Simulation summary

B1WC predicts that rhombohedral ZnTe (zinc telluride) in R-3m has a calculated energy band gap of 1.7 eV. Measurements on ZnTe (F-43m) find a band gap of 2.39 eV (2 K).